DFT results

- Ga₁₂NiPr₂ (space group P4/nbm, #125): DFT (r2SCAN) (remark: 4f moments left out) magnetic moment per atom 0.00 μB per atom
- AuO₁₆Si₇ (space group C2, #5): DFT (r2SCAN) (remark: the magnetic order is undecided) magnetic moment per atom 0.04 μB per atom
- AgBiP2Se6 (space group R-3): an optimally tuned hybrid (PBE-based, with a spin-orbit correction) computed Eg^dir − Eg (optimally tuned hybrid) 0.00 eV
- B₆Fe₅ (space group Cmmm, #65): r²SCAN+rVV10 ΔHf -0.20 eV per atom
- As₂HfTi₂Zr(110) (space group I4mm, #107): DFT (r2SCAN) surface formation energy 1.84 J/m^2
- zinc diphosphide (space group C2/c, #15): hybrid DFT (HSE06) computed Eg (direct) 1.35 eV; vs expt.: ZnP2 (P41212): smallest direct gap 2.46 eV (optical spectra)
- Rb₂S₄Zn₃ (space group Ibam, #72): DD-r²SCANH with spin-orbit coupling computed bandgap 4.76 eV
- pyrochlore lutetium stannate: DFT (r2SCAN) optical dielectric constant calculated with r2SCAN 4.06